rutile (TiO2) by GW (G₀W₀@PBE) => calculated smallest direct gap 3.124 eV; vs experimental value: smallest direct gap 3.2 eV (rutile)
monoclinic LuYSi2O7 [C2/c] by HSE06 => calculated smallest direct gap 6.553 eV
monoclinic K2Sn2Se5 [C2/c] by PBEsol => calculated smallest direct gap 1.113 eV
In2Sb2S3Te3, sheet by HSEsol => calculated smallest direct gap 0.663 eV
HfZrO4 [Pmmn] by GW (G₀W₀@PBE) => calculated smallest direct gap 5.789 eV
tetragonal Na4SrSe2F2 [P4/mmm] by HSE06+D3(BJ) => calculated smallest direct gap 2.442 eV
W5S6Se4 [Cm] by HSE06@PBE => calculated smallest direct gap 1.960 eV
HfPtS2Se2, two-dimensional structure, ε_biax = +3.2% in plane by SCAN => calculated smallest direct gap 1.383 eV
Cu2S [P43212] by PBEsol => calculated smallest direct gap 0.951 eV; vs experimental value: Cu2S (monoclinic low chalcocite, P21/c): smallest direct gap 1.47 eV (nanostructure, film, UV-visible reflectance)
ordered Sn0.75Ge0.25O, two-dimensional structure by HSE06@PBE => calculated smallest direct gap 3.698 eV
anhydrite (CaSO4) [Cmcm], (010) in-plane biaxial strain of -1.5% by HSE06@PBE => calculated smallest direct gap 8.716 eV
rock-salt LiH, under uniaxial strain of -1.5% in the [110] direction by HSE06@PBE => calculated smallest direct gap 3.938 eV
orthorhombic Ca2LaTaO6 [Pmm2], at 2 gigapascals by PBEsol => calculated smallest direct gap 2.419 eV
SiGe [P63mc] by LDA => calculated smallest direct gap 0.433 eV
cubic SrTiO3, at 1.5 gigapascals by PBEsol0 => calculated smallest direct gap 4.324 eV; vs experimental value: SrTiO3 (perovskite, Pm-3m) at ambient pressure: smallest direct gap 3.75 eV (ellipsometry)
tetragonal ordered Hf0.25Zr0.75O2 [I-42m] by PBE => calculated smallest direct gap 4.222 eV
AlB7N8 [P-6m2] by HSE06@PBE => calculated smallest direct gap 4.211 eV
tetragonal ordered Mg2Si0.5Ge0.5 [P4/mmm] by r²SCAN+D3(BJ) => calculated smallest direct gap 0.399 eV
tetragonal K3TaO8 [I-42m] by mBJ => calculated smallest direct gap 5.625 eV
GaS, sheet by HSE06@PBE => calculated smallest direct gap 3.865 eV
trigonal ordered GaTe0.5Se0.5 [P3m1], under uniaxial strain of +1.6% in the [11-20] direction, other dimensions fixed by HSE06@PBE => calculated smallest direct gap 0.330 eV; vs experimental value: GaTe0.5Se0.5 (alloy, monoclinic, C2/m): band gap 1.8 eV (nanostructure, photoluminescence)
ideal β-cristobalite GeO2 [Fd-3m] by LDA (remark: doubtful) => calculated smallest direct gap 3.047 eV; vs experimental value: GeO2 (rutile, P42/mnm): optical gap 5.35 eV (direct-allowed transition)
trigonal SrCd2As2 [P-3m1] by LDA => calculated smallest direct gap 0.260 eV
rhombohedral Ga2CS [R3m], under uniaxial strain of -1% in the [0001] direction by HSE06@PBE => calculated smallest direct gap 2.107 eV
monoclinic ordered Mg0.5Zn0.5O [C2/m], (001) in-plane biaxial strain of +3% by HSE06@PBE => calculated smallest direct gap 3.895 eV; vs experimental value: Mg0.5Zn0.5O (alloy, P63mc): band gap 4.5 eV (film)
monoclinic SiO2 [C2/c] by PBEsol+D3 => calculated smallest direct gap 5.603 eV; vs experimental value: SiO2 (P42/mnm): optical gap 8.75 eV (single crystal, 290 K, optical absorption threshold)
Li2HOI [Pnma] by B3LYP => calculated smallest direct gap 6.000 eV
rhombohedral ScAl3O6 [R3] by PW91 => calculated smallest direct gap 5.205 eV
orthorhombic ZnGeN2 by GLLB-SC => calculated smallest direct gap 3.059 eV; vs experimental value: band gap 3.4 eV (vapor-liquid-solid grown, photoluminescence)
Li2BiSbO6 [P4/m], at 12 GPa by revPBE => calculated smallest direct gap 0.892 eV
tetragonal MgSnS2 [P4/nmm], at 2 gigapascals by HSEsol => calculated smallest direct gap 1.759 eV
alpha-LiFeO2-type LiInO2, under uniaxial strain of -2% in the [001] direction by PBE => calculated smallest direct gap 2.161 eV